DFT results

Zr₃Ti₆CN₂ (No. 12), biaxially strained by +0.8% in the (001) plane | PBEsol | lowest optical phonon frequency at Γ (imaginary shown as negative) 116.6 cm-1
Zn₄O₃S (No. 121) | r2SCAN | εs 9.8
intermetallic WRh₄Al₃ (No. 123) | HSE12+SOC | DOS near EF (about ±0.2 eV) 0.138 states/eV per atom
beta-SrBr2 (Fm-3m) | rVV10 | volume per atom 33.8 Å³ per atom; vs experiment: SrBr2 (P4/n): volume = 32.22 Å³/atom (diffraction)
BeZn₄Se₄Te (No. 44) | r2SCAN | conduction-band effective mass 0.15 m_0
HfTiO4 (I41md) | r2SCAN | formation enthalpy -3.52 eV/atom; vs experiment: HfTiO4 (orthorhombic alpha-PbO2 type, disordered, Pbcn): formation enthalpy = -2034 kJ/mol (powder, 298 K, oxide-melt solution calorimetry with tabulated oxide enthalpies)
AgTlS₂ (silver thallium sulfide) (No. 115) | r2SCAN (remark: without LO-TO splitting) | maximum zone-center phonon frequency (no LO-TO splitting) 258 cm-1
LiNa2CuO2 (I4/mmm) | SevenNet-l3i5 (machine-learned potential) (remark: without LO-TO splitting) | maximum zone-center phonon frequency (no LO-TO splitting) 814 cm-1